Calculated properties

According to PBE, L10 NiFe (P4/mmm) has a magnetic moment per atom of 1.7 μ_B/atom. Measurements on NiFe (alloy, Fm-3m) find a saturation moment per atom of 1.64 μB (magnetic induction). According to PBE, Cd3Ag2 (P4/mmm) has a density of states within about 0.2 eV of the Fermi energy of 0.242 states/eV per atom. According to PBEsol, ordered Rb0.8Li0.2F (R-3m) has a theoretical density of 3.868 g/cm³, a mean nearest-neighbour distance of 2.645 Å, a lattice parameter a of 3.745 Å, a c-axis length of 47.07 Å and an average Rb-site bond length (6 nearest neighbors) of 2.753 Å. According to PBE, Li4MoFe3P4 (Amm2) (-1% biaxial strain in the (100) plane) has a longest P–neighbour distance in the first coordination sphere of 2.832 Å and a strain component in the direction normal to (100) of 0.731 %. According to r2SCAN, a sheet of F2Na has a density of states within about 0.4 eV of the Fermi energy of 0.207 states/eV per atom. At the LDA level, SnCdSeTe (R3m) shows a c13 of 46.61 GPa, a c33 of 75.95 GPa, a c44 of 27.73 GPa, a Poisson's ratio from the Hill-averaged bulk and shear moduli of 0.326, a speed of sound (longitudinal, polycrystalline) of 3.590 km s⁻¹ and a polycrystalline transverse sound velocity of 1.823 km s⁻¹. At the PW91 level, Ge4SSe2Te (Pm) (remark: doubtful) shows an electron effective mass of 0.23 m_e. At the PBE level, WMoSe2Te2 (P21/m) shows a calculated band gap of 0.0 eV. According to r2SCAN, As3Ga6PSb2 (P3m1) (fixed In6PAs3Sb2 cell) has a calculated band gap of 0.0 eV. At the PBE level, Nb4CNS2 (P-3m1) (+1.2% shear strain between [1-100] and [0001]) shows a mean nearest-neighbour distance of 2.299 Å, a min. S–1NN distance of 2.615 Å and a longest S–neighbour distance in the first coordination sphere of 2.645 Å. At the PET-OMAD-S (machine-learned potential) level, AlN6Sc5 (Cm) shows a ΔH_f of -1.8 eV/atom. At the GLLB-SC level, AgBrIK (R3m) shows a calculated direct gap E_g,dir of 4.076 eV. According to PBEsol, ordered Cd0.5Zn0.5S (R3m) has a calculated direct gap E_g,dir of 1.153 eV. According to PBEsol, stannite copper zinc tin selenide ((001)-plane biaxial strain: +1.6%, cell clamped out of plane) has a mean nearest-neighbour distance of 2.448 Å, a min. Se–1NN distance of 2.413 Å and a longest Se–neighbour distance in the first coordination sphere of 2.614 Å. At the r2SCAN level, cubic K3Bi (Fm-3m) (on the lattice of Rb3Bi) shows a mean nearest-neighbour distance of 3.899 Å and an average K-site bond length (8 nearest neighbors) of 3.899 Å. According to GFN1-xTB (tight binding), MoSSe (P3m1) (+1.5% biaxial strain in the (0001) plane, other dimensions held) (remark: doubtful: it relaxed to a cell whose proportions differ from the given one's by over 8%) has a direction-averaged hole mass m_h (harmonic mean) of 1.457 m_e, an E_strained − E_unstrained of 4.511 meV per atom and a mean biaxial stress (tension positive) of 2.470 GPa.